{"compound": "BiTeCl", "space_group": "Pmmn, No. 59", "method": "r2SCAN+rVV10", "calculated density [g/cm³]": 6.05, "energy above the convex hull of competing phases [meV per atom]": 90, "cohesive energy Ec [eV per atom]": 2.75}
{"compound": "CsIF", "space_group": "I4/mmm, No. 139", "method": "HSE06", "calculated minimum vertical gap between the valence and conduction bands [eV]": 2.94}
{"compound": "BeLiP", "space_group": "P4/nmm, No. 129", "method": "HSE06", "calculated energy gap [eV]": 1.75}
{"compound": "AgMgScCl6", "space_group": "P312", "method": "r2SCAN+rVV10", "m*e along the lightest axis [m0]": 5.41, "electron effective mass in the heaviest direction [m0]": 40.83, "electron density-of-states effective mass [m0]": 11.72, "vertical energy gap from the conduction band edge to the next band up [eV]": 0.27, "smallest vertical gap to the next band up among states near the conduction band edge [eV]": 0.03, "minimum eigenvalue of the hole effective-mass tensor [m0]": 2.38}
{"compound": "HgLa2H2", "space_group": "I4/mmm, No. 139", "method": "r2SCAN", "r2SCAN superconducting gap anisotropy on the Fermi surface [%]": 70, "clean-limit coherence length (r2SCAN) [nm]": 516, "λL (clean limit, r2SCAN) [nm]": 68, "r2SCAN product λ⟨ω²⟩ of EPC constant and mean square phonon frequency [meV²]": 473, "Allen-Dynes logarithmic average frequency ωln calculated with the r2SCAN functional [meV]": 8.4, "thermodynamic critical field μ₀H_c(T = 0 K) [mT]": 7}
{"compound": "RbCdIn7", "space_group": "P4/mmm", "method": "r2SCAN+rVV10", "spectrally averaged (700–1350 nm) volume-normalised absorption of a small nanosphere in water [μm² per μm³]": 2.1, "spectrally averaged (400–700 nm) volume-normalised absorption of a small nanosphere in water [μm² per μm³]": 10.1}
{"compound": "rock-salt LiCl", "space_group": "Fm-3m", "method": "DD-r2SCANH", "calculated energy gap [eV]": 9.78, "experimental value": "band gap = 9.5 eV (rock-salt, approximate)"}
{"compound": "MoBa2O5", "space_group": "P4mm, No. 99", "method": "r2SCAN+U", "total magnetic moment per atom [μB per atom]": 0.00}
{"compound": "BiY2Po", "space_group": "R-3m, No. 166", "method": "PBEsol", "phonon-limited resistivity along the most conductive direction at room temperature [micro-ohm cm]": 28.68, "ratio of the largest to the smallest principal resistivity": 1.12, "resistivity due to phonon scattering at 77 K, calculated with Ziman's formula [micro-ohm cm]": 6.04, "temperature coefficient of the phonon-limited resistivity at room temperature [% per K]": 0.35, "Drude relaxation time at room temperature [fs]": 9.4, "plasma frequency (PBEsol) [eV]": 4.19}
{"compound": "Ru2CrTiAs2", "space_group": "R3m, No. 160", "method": "r2SCAN", "formation enthalpy [eV per atom]": -0.37}
{"compound": "SrGeSe2", "space_group": "P21/c, No. 14", "method": "r2SCAN+rVV10", "total magnetic moment per atom [μB per atom]": 0.00}
{"compound": "InTeI", "space_group": "P3m1", "method": "HSE06", "calculated energy gap [eV]": 1.80}
{"compound": "KNa2Li2Bi4", "space_group": "P4/mmm", "method": "r2SCAN+rVV10", "volume per atom [Å³/atom]": 26.6}
{"compound": "Pb2YSbO6", "space_group": "Fm-3m", "method": "r2SCAN", "volume per atom [Å³/atom]": 14.5, "experimental value": "Pb2YSbO6 (C2/c): volume = 14.33 Å³/atom (300 K, diffraction)"}
{"compound": "CaTaO3(OH)", "space_group": "P21", "method": "PBEsol", "volume per atom [Å³/atom]": 11.3}
{"compound": "UCa3O6", "space_group": "P21/c, No. 14", "method": "r2SCAN", "formation enthalpy [eV per atom]": -3.40, "experimental value": "UCa3O6 (phase not stated): formation enthalpy = -3305.4 kJ/mol (298.15 K, solution calorimetry)"}